{"compound": "ZnInGe", "space_group": "P4/nmm", "method": "DFT (PBEsol)", "enthalpy of formation [eV per atom]": 0.1}
{"compound": "cubic V2MoFe", "space_group": "Fm-3m", "method": "HISS", "theoretical energy gap [eV]": 0.0}
{"compound": "tetragonal Rb2CdF4", "space_group": "I4/mmm", "system": "+0.8% biaxial strain in the (001) plane", "method": "DFT (r2SCAN)", "out-of-plane strain normal to (001) [%]": -0.534}
{"compound": "cubic La3AlS", "space_group": "Pm-3m", "system": "on the lattice of La3ScS", "method": "DFT-LDA", "remark": "without LO-TO splitting", "ω_max(Γ) [1/cm]": 364}
{"compound": "monoclinic Ba4P2FBr", "space_group": "P2/m", "method": "DFT (r2SCAN)", "remark": "doubtful", "orientationally averaged electronic relative permittivity εr,∞": 5.215, "mean long-wavelength refractive index": 2.284}
{"compound": "orthorhombic ordered InP0.25As0.5Sb0.25", "space_group": "Pmm2", "method": "DFT (PBEsol)", "remark": "without LO-TO splitting", "ω_max(Γ) [1/cm]": 302}
{"compound": "Ca2PdSe", "space_group": "R-3m", "method": "DFT (PBEsol)", "lowest optical-branch frequency at the BZ center (negative for an imaginary mode) [1/cm]": 92.11}
{"compound": "Mg2PN3", "space_group": "Cmc21", "system": "+1% uniaxial strain along [001], other dimensions held", "method": "HSE06+BSE", "lowest direct exciton binding energy [eV]": 0.562, "BSE refractive index at 589 nm": 2.096}
{"compound": "Ag9Cu", "space_group": "P4/mmm", "method": "EAM (force field)", "lowest optical-branch frequency at the BZ center (negative for an imaginary mode) [1/cm]": 34.76}
{"compound": "tetragonal ordered PtSe0.25S0.75", "space_group": "I-42m", "method": "PET-MAD-S 1.6 (machine-learned potential)", "bulk modulus K [GPa]": 122}
{"compound": "monoclinic wolframite ScNbO4", "method": "DFT-LDA", "enthalpy of formation [eV per atom]": -3.5}
{"compound": "triclinic Al5Ge3", "space_group": "P1", "method": "DFT (r2SCAN)", "remark": "doubtful: it relaxed to a cell whose proportions differ from the given one's by over 8%", "average DOS within approximately ±0.2 eV of the Fermi level [states/eV per atom]": 0.216, "Hill-averaged shear modulus GH [GPa]": 29.32, "aggregate Young's modulus Y (VRH) [GPa]": 75.22, "VRH Poisson's ratio": 0.283, "polycrystalline longitudinal elastic wave velocity vl [km/s]": 5.239, "isotropic aggregate VS [km/s]": 2.884}
{"compound": "tetragonal Mg2Sc2Ni", "space_group": "I4/mmm", "method": "DFT (r2SCAN)", "enthalpy of formation [eV per atom]": -0.2}
{"compound": "monoclinic Zn3AsCl3", "space_group": "Pm", "method": "B1WC", "theoretical energy gap [eV]": 2.1}
{"compound": "Cs2Ag2HfSeS3", "space_group": "P1", "method": "DFT (PBEsol)", "bulk modulus K [GPa]": 26}
{"compound": "Pt3Pd3Ag3AlIn2", "space_group": "Cmm2", "method": "DFT (r2SCAN)", "mean atomic volume [Å³/atom]": 16}
{"compound": "half-Heusler ZrRhBi", "method": "LDA (VWN)", "remark": "doubtful", "electron effective mass m* [mₑ]": 0.70}
{"compound": "monoclinic Ba2LaNbO6", "space_group": "C2/m", "experimental value": "volume 15.61 Å³/atom (300 K, diffraction)", "method": "HISS", "mean atomic volume [Å³/atom]": 16}
{"compound": "ZnCd2", "space_group": "Fm-3m", "method": "PET-OMat-S (machine-learned potential)", "enthalpy of formation [eV per atom]": 0.0}
{"compound": "Mg2Zn3Se4Te", "space_group": "Imm2", "system": "at 2 GPa", "method": "DFT (r2SCAN)", "d_max from Zn to its first coordination shell [Å]": 2.584, "(V − V0)/V0 [%]": -3.324}
{"compound": "LiF", "space_group": "Fm-3m", "experimental value": "longitudinal speed of sound 7.323 km/s (isotropic speed), transverse speed of sound 4.31 km/s, Debye temperature 732 K (calorimetric, low-temperature specific heat)", "method": "DFT (PBEsol)", "polycrystalline longitudinal elastic wave velocity vl [km/s]": 7.379, "isotropic aggregate VS [km/s]": 4.473, "Debye temperature from elastic wave velocities [K]": 735.3}
{"compound": "rhombohedral Sn2Si7C", "space_group": "R3m", "method": "DFT (PBEsol)", "average DOS within approximately ±0.2 eV of the Fermi level [states/eV per atom]": 0.121, "Hill-averaged shear modulus GH [GPa]": 46.86, "aggregate Young's modulus Y (VRH) [GPa]": 119.0, "elastic stiffness constant C11 [GPa]": 148.7, "elastic stiffness constant C12 [GPa]": 51.50, "elastic stiffness constant C13 [GPa]": 47.77}
{"compound": "monoclinic Cs2TeBr4I2", "space_group": "C2/m", "method": "PET-OMAD-S+D3(BJ) (machine-learned potential)", "bulk modulus K [GPa]": 19}
{"compound": "tetragonal ordered Ga0.8In0.2As", "space_group": "I-4m2", "method": "PET-OMAD-S (machine-learned potential)", "Hill-averaged shear modulus GH [GPa]": 33.08, "aggregate Young's modulus Y (VRH) [GPa]": 84.00, "elastic stiffness constant C11 [GPa]": 110.9, "elastic stiffness constant C12 [GPa]": 24.31, "elastic stiffness constant C13 [GPa]": 46.39, "elastic stiffness constant C33 [GPa]": 90.95}
{"compound": "trigonal AgZr", "space_group": "P-3m1", "method": "DFT (r2SCAN)", "remark": "doubtful", "average Fermi velocity [10⁵ m/s]": 3.109}
{"compound": "Sc2AlIn3Se6", "space_group": "Cm", "method": "MACE-MPA-0 (machine-learned potential)", "bulk modulus K [GPa]": 36}
{"compound": "orthorhombic Y2CoRu3P4", "space_group": "C222", "system": "+2% biaxial strain in the (001) plane, other dimensions held", "method": "PET-OMat-S (machine-learned potential)", "lowest optical-branch frequency at the BZ center (negative for an imaginary mode) [1/cm]": 86.20}
{"compound": "Zn2LaCu", "space_group": "F-43m", "method": "MACE-MPA-0 (machine-learned potential)", "lowest optical-branch frequency at the BZ center (negative for an imaginary mode) [1/cm]": 68.71}
{"compound": "ferroelectric LiNbO3", "space_group": "R3c", "system": "+1.2% uniaxial strain along [0001]", "experimental value": "unstrained LiNbO3 (R3c): smallest direct gap 3.9 eV (single crystal, 298 K, direct transition)", "method": "DD-r2SCANH", "theoretical direct gap Eg,dir [eV]": 5.793}
{"compound": "Cs2SrMnI5Br", "space_group": "I4mm", "method": "MACE-MPA-0 (machine-learned potential)", "enthalpy of formation [eV per atom]": -1.5}
{"compound": "rhombohedral VO3", "space_group": "R-3m", "method": "hybrid DFT (HSE06)", "average DOS within approximately ±0.4 eV of the Fermi level [states/eV per atom]": 0.261, "electron spin polarization in an energy window around EF [%]": -100, "largest local magnetic moment (spin contribution) [μB]": 0.494}
{"compound": "tetragonal BeZnTe2", "space_group": "I-42d", "method": "PET-MAD-S 1.6 (machine-learned potential)", "bulk modulus K [GPa]": 50}